1. InYAl2N4 (space group #156), biaxially strained by +3% in the (0001) plane, cell otherwise fixed: GGA-PBEsol lowest ω_opt(Γ) (< 0 if imaginary) 62.56 cm-1
2. SmAuGe (space group Cmc21), -3% biaxial strain in the (0001) plane: GGA-PBEsol unit-cell parameter a 4.303 Å, length of lattice vector b 7.458 Å, lattice constant c 8.128 Å, D_calc 10.70 g/cc, mean NN distance 2.701 Å, shortest bond length from Au to its first coordination sphere 2.502 Å
3. Li3UO4 (space group #47): r²SCAN largest local spin magnetic moment μ_spin 1.083 Bohr magnetons
4. FeCoPtNi (space group Pmmm), -1% biaxial strain in the (001) plane: EAM (force field) E(ε) − E(0) 0.979 meV per atom, direction-averaged in-plane stress σip (positive for tension) -1.389 GPa
5. In4AlNSb4 (space group R3m): r²SCAN density of states within about 0.2 eV of the Fermi energy 0.140 states/eV per atom
6. La2FeIr4Sn3 (space group #115), lattice fixed to that of La2FeIr4Ge3: HSE magnetic moment per atom 0.29 μ_B/atom
7. MnAu2 (space group #139): HISS calculated bandgap 0.00 eV
8. Sc2CrAuC (space group #65), up-up-down spin configuration: WC calculated bandgap 0.00 eV
9. L12 Cu3Ag (space group Pm-3m): HSE volume per atom 13.5 Å³/atom
10. La3RuPb (space group #221), lattice fixed to that of La3RuSn: SOGGA density of states within about 0.2 eV of the Fermi energy 0.594 states/eV per atom, G_VRH 28.87 GPa, aggregate Young's modulus Y (VRH) 74.95 GPa, elastic stiffness constant C11 109.0 GPa, elastic stiffness constant C12 38.34 GPa, elastic stiffness constant C44 25.22 GPa
11. Ni5Cu3In4 (space group #156), under 8 GPa pressure: r²SCAN ΔV/V -4.799 %
12. Ir2ZnGa (space group Fm-3m): GGA-PBEsol unit-cell parameter a 6.006 Å, D_calc 15.92 g/cc, mean NN distance 2.601 Å
13. Ir3Au5 (space group #123): r2SCAN-L density of states within about 0.2 eV of the Fermi energy 1.294 states/eV per atom
14. Zr2PtNi (space group #11): r²SCAN formation enthalpy -0.85 eV per atom
15. ordered ZnSe0.8Te0.2 (space group #71): PET-OMat-S (machine-learned potential) lowest ω_opt(Γ) (< 0 if imaginary) -76.68 cm-1
16. Nb3Ru5Ni4 (space group #47): HISS volume per atom 13.1 Å³/atom
17. Ca2Ru3O8 (space group #12): HSEsol (remark: doubtful: the cell isn't fully relaxed) calculated bandgap 0.61 eV
18. Ti2VSi3 (space group #38), biaxially strained by +1% in the (010) plane, cell otherwise fixed: AM05 density of states within about 0.2 eV of the Fermi energy 0.655 states/eV per atom, E(ε) − E(0) 2.849 meV per atom, direction-averaged in-plane stress σip (positive for tension) 3.391 GPa
19. cubic lanthanum orthoferrite (space group #221): r²SCAN formation enthalpy -2.71 eV per atom; vs experiment: LaFeO3 (Pnma): formation enthalpy = -1351 kJ/mol, or -2.801 eV/atom (compiled experimental thermochemistry)
20. CaRhPdGe2 (space group I-4m2): HSE (remark: without LO-TO splitting) maximum zone-center phonon frequency (no LO-TO splitting) 242 cm-1
21. Sn2TiSe3Te3 (space group #156): rev-vdW-DF2 reflectivity at 589 nm 39.83 %, n at 589 nm 3.077, n at 193 nm 1.122, extinction coefficient at 193 nm 1.822
22. ordered Mg0.6Zn0.3Hg0.1S0.2Te0.8 (space group #8), biaxially strained by +2% in the (100) plane, cell otherwise fixed: GGA-PBEsol calculated minimum vertical band gap 0.583 eV
23. Pt3Ag5 (space group #65): GGA-PBEsol volume per atom 15.9 Å³/atom
24. Sr4PBiO (space group I4mm): HSE formation enthalpy -1.63 eV per atom
25. Na3InCl6 (space group #146): HSE formation enthalpy -1.67 eV per atom
26. tin (space group #194): GGA-PBEsol Debye temperature derived from elastic moduli 202.0 K; vs experiment: Sn (phase not stated): Debye temperature = 200 K (metallic tin)
27. Zr2PdMn3Al2 (space group #156), ε_biax = +1.6% in the (10-10) plane: GGA-PBEsol lattice constant c 8.291 Å, D_calc 6.479 g/cc, mean NN distance 2.552 Å, shortest bond length from Pd to its first coordination sphere 2.530 Å, maximum first-shell Pd–neighbour separation r_max 2.892 Å, relative change in the (10-10) interplanar spacing -1.513 %
28. C16H30Si2 (space group #2), under 2 GPa pressure: PET-OMAD-S+D3(BJ) (machine-learned potential) (remark: without LO-TO splitting) maximum zone-center phonon frequency (no LO-TO splitting) 3083 cm-1
29. Zr4AsSe5 (space group #12): HSE formation enthalpy -1.48 eV per atom
30. Co2NiAl3 (space group #156): SevenNet-0 (machine-learned potential) elastic stiffness constant C44 38.11 GPa, Poisson's ratio νH in the Hill approximation 0.359, longitudinal sound velocity vl (polycrystalline) 5.996 km/s, shear sound speed (polycrystalline) 2.814 km/s, Debye temperature derived from elastic moduli 395.5 K
31. BeZn3TeS3 (space group #38): BEEF-vdW volume per atom 21.1 Å³/atom
32. ordered La2Ru2Al0.5Ga0.5 (space group #5): r²SCAN formation enthalpy -0.44 eV per atom